YAlCO (R-3m, #166) by LAK → calculated smallest direct gap 1.550 eV
chalcopyrite CuGaS2 (I-42d) by SCAN0 → calculated smallest direct gap 3.073 eV [observed: band gap = 2.5 eV (chalcopyrite, 298 K)]
pyrochlore Lu<sub>2</sub>Pt<sub>2</sub>O<sub>7</sub>, -2.4% biaxial strain parallel to (111) by hybrid DFT (HSE06) → calculated smallest direct gap 3.734 eV, median energy of the optical transitions 7.906 eV
Bi<sub>2</sub>Si<sub>3</sub>O<sub>9</sub> (P6<sub>3</sub>/m, #176), 6 GPa by DFT (r2SCAN) → calculated smallest direct gap 4.189 eV
orthorhombic-I ZrO<sub>2</sub> (Pbca, #61) by DFT (PBEsol) → calculated smallest direct gap 3.860 eV [observed: ZrO2 (monoclinic, P21/c): smallest direct gap = 5.3 eV (electron energy loss spectroscopy)]
Cd3Hg5O8 (P1), at 4 GPa by HSE06+D3(BJ) → calculated smallest direct gap 1.557 eV
C<sub>3</sub>H<sub>5</sub>As<sub>3</sub>O<sub>8</sub> (Cmc2<sub>1</sub>, #36) by evGW0@PBEsol → calculated smallest direct gap 4.632 eV
Cu2Cr2O7 (C2/m) by hybrid DFT (HSE06) → calculated smallest direct gap 0.611 eV